- KO₄VZn in Cc, monoclinic: G0W0@r²SCAN smallest direct energy gap from single-shot GW with r²SCAN orbitals and eigenvalues 6.12 eV, minimum direct gap minus fundamental gap from G0W0 on top of r2SCAN 0.07 eV
- K2TeSe2 in Cmc21, start: r²SCAN: G0W0@r²SCAN smallest direct energy gap from single-shot GW with r²SCAN orbitals and eigenvalues 1.78 eV, minimum direct gap minus fundamental gap from G0W0 on top of r2SCAN 0.09 eV
- B₂O₆Tl₂Zr in R3̄m, rhombohedral, start: r²SCAN: G0W0@r²SCAN smallest direct energy gap from single-shot GW with r²SCAN orbitals and eigenvalues 5.23 eV, minimum direct gap minus fundamental gap from G0W0 on top of r2SCAN 0.00 eV
- BaGaGeH in P3m1, start: r²SCAN: G0W0@r²SCAN smallest direct energy gap from single-shot GW with r²SCAN orbitals and eigenvalues 0.94 eV, minimum direct gap minus fundamental gap from G0W0 on top of r2SCAN 0.00 eV
- CdNa₂O₂ in Pbcn, orthorhombic: G0W0@r²SCAN smallest direct energy gap from single-shot GW with r²SCAN orbitals and eigenvalues 2.89 eV, minimum direct gap minus fundamental gap from G0W0 on top of r2SCAN 0.00 eV
- LiNaTe in P4/nmm, tetragonal, start: r²SCAN: G0W0@r²SCAN smallest direct energy gap from single-shot GW with r²SCAN orbitals and eigenvalues 4.18 eV, minimum direct gap minus fundamental gap from G0W0 on top of r2SCAN 0.02 eV
- AuNaSe in Cmcm, orthorhombic, start: r²SCAN: G0W0@r²SCAN smallest direct energy gap from single-shot GW with r²SCAN orbitals and eigenvalues 3.36 eV, minimum direct gap minus fundamental gap from G0W0 on top of r2SCAN 0.35 eV
- SrGa2I4 in I4/mmm, start: r²SCAN: G0W0@r²SCAN smallest direct energy gap from single-shot GW with r²SCAN orbitals and eigenvalues 2.62 eV, minimum direct gap minus fundamental gap from G0W0 on top of r2SCAN 0.00 eV
- GeO₄Pt in P2/m, monoclinic: G0W0@r²SCAN smallest direct energy gap from single-shot GW with r²SCAN orbitals and eigenvalues 0.71 eV, minimum direct gap minus fundamental gap from G0W0 on top of r2SCAN 0.00 eV
- LuNaO₆Ti₂ in Pmn2₁, orthorhombic: G0W0@r²SCAN smallest direct energy gap from single-shot GW with r²SCAN orbitals and eigenvalues 4.45 eV, minimum direct gap minus fundamental gap from G0W0 on top of r2SCAN 0.06 eV
- F₆Hg₃O₂Si in P3̄m1, trigonal: G0W0@r²SCAN smallest direct energy gap from single-shot GW with r²SCAN orbitals and eigenvalues 4.00 eV, minimum direct gap minus fundamental gap from G0W0 on top of r2SCAN 0.00 eV
- MgCd3Se4 in P-43m, start: r²SCAN: G0W0@r²SCAN smallest direct energy gap from single-shot GW with r²SCAN orbitals and eigenvalues 2.31 eV, minimum direct gap minus fundamental gap from G0W0 on top of r2SCAN 0.00 eV
- MgZnCl4 in I-4, start: r²SCAN: G0W0@r²SCAN smallest direct energy gap from single-shot GW with r²SCAN orbitals and eigenvalues 7.70 eV, minimum direct gap minus fundamental gap from G0W0 on top of r2SCAN 0.00 eV
- Sr2MgWO6 in I4/m, start: r²SCAN: G0W0@r²SCAN smallest direct energy gap from single-shot GW with r²SCAN orbitals and eigenvalues 5.05 eV, minimum direct gap minus fundamental gap from G0W0 on top of r2SCAN 0.02 eV [observed: optical gap = 3.6 eV (onset of absorption, approximate)]
- K₂S₂Te in Imm2, orthorhombic: G0W0@r²SCAN smallest direct energy gap from single-shot GW with r²SCAN orbitals and eigenvalues 2.53 eV, minimum direct gap minus fundamental gap from G0W0 on top of r2SCAN 0.08 eV
- NaRbSe in P4/nmm, tetragonal, start: r²SCAN: G0W0@r²SCAN smallest direct energy gap from single-shot GW with r²SCAN orbitals and eigenvalues 4.09 eV, minimum direct gap minus fundamental gap from G0W0 on top of r2SCAN 0.06 eV
- Al₄As₄CaSr in P3̄m1, trigonal: G0W0@r²SCAN smallest direct energy gap from single-shot GW with r²SCAN orbitals and eigenvalues 1.88 eV, minimum direct gap minus fundamental gap from G0W0 on top of r2SCAN 0.88 eV
- AsNaSr in Pnma, orthorhombic: G0W0@r²SCAN smallest direct energy gap from single-shot GW with r²SCAN orbitals and eigenvalues 2.10 eV, minimum direct gap minus fundamental gap from G0W0 on top of r2SCAN 0.00 eV
- KNbS₂ in P6₃/mmc, hexagonal, start: r²SCAN: G0W0@r²SCAN smallest direct energy gap from single-shot GW with r²SCAN orbitals and eigenvalues 1.79 eV, minimum direct gap minus fundamental gap from G0W0 on top of r2SCAN 0.42 eV
- GaInS₅Zn₃ in R3m, rhombohedral, start: r²SCAN: G0W0@r²SCAN smallest direct energy gap from single-shot GW with r²SCAN orbitals and eigenvalues 2.36 eV, minimum direct gap minus fundamental gap from G0W0 on top of r2SCAN 0.84 eV
- BN in P6̄m2, hexagonal: G0W0@r²SCAN smallest direct energy gap from single-shot GW with r²SCAN orbitals and eigenvalues 6.82 eV, minimum direct gap minus fundamental gap from G0W0 on top of r2SCAN 0.26 eV [observed: BN (hexagonal (layered), P63/mmc): smallest direct gap = 6.42 eV (film, 300 K, photocurrent excitation spectroscopy)]
- K4InBr5 in I4/m, start: r²SCAN: G0W0@r²SCAN smallest direct energy gap from single-shot GW with r²SCAN orbitals and eigenvalues 5.07 eV, minimum direct gap minus fundamental gap from G0W0 on top of r2SCAN 0.00 eV
- AlBe₃LiS₅ in P1, triclinic: G0W0@r²SCAN smallest direct energy gap from single-shot GW with r²SCAN orbitals and eigenvalues 5.36 eV, minimum direct gap minus fundamental gap from G0W0 on top of r2SCAN 0.37 eV
- KRbSe₂Te in Cmc2₁, orthorhombic: G0W0@r²SCAN smallest direct energy gap from single-shot GW with r²SCAN orbitals and eigenvalues 1.81 eV, minimum direct gap minus fundamental gap from G0W0 on top of r2SCAN 0.09 eV
- chalcopyrite ZnGeAs2 in I-42d, start: r²SCAN: G0W0@r²SCAN smallest direct energy gap from single-shot GW with r²SCAN orbitals and eigenvalues 1.12 eV, minimum direct gap minus fundamental gap from G0W0 on top of r2SCAN 0.00 eV [observed: band gap = 1.15 eV]
- Li₂MgS₄Sn in I4̄, tetragonal, start: r²SCAN: G0W0@r²SCAN smallest direct energy gap from single-shot GW with r²SCAN orbitals and eigenvalues 4.44 eV, minimum direct gap minus fundamental gap from G0W0 on top of r2SCAN 0.00 eV